Computed values

With SevenNet-l3i5+D3(BJ) (machine-learned potential), we obtain for SiP (R3m) (+3% strain applied along the [1-100] axis) an atomic volume of 19.8 Å³/atom. Experiment gives unstrained SiP (Cmc21) a volume of 20.64 Å³/atom (293 K, diffraction).

With r2SCAN, we obtain for Cu2TlAlS4 (I-42m) (remark: doubtful) a c-axis lattice thermal conductivity at 300 K of 4.605 W/mK.

Calculations on ordered Ge0.5Si2.5C (Pmm2) (+2.4% strain applied along the [100] axis) with PBEsol yield a minimum optical phonon frequency ω_min at the Γ point (imaginary modes negative) of 90.39 cm-1.

Calculations on CaYSeS (R3m) ([0001]–[1-100] shear strain: +3.6%) with MACE-MPA-0 (machine-learned potential) yield a minimum optical phonon frequency ω_min at the Γ point (imaginary modes negative) of 123.5 cm-1.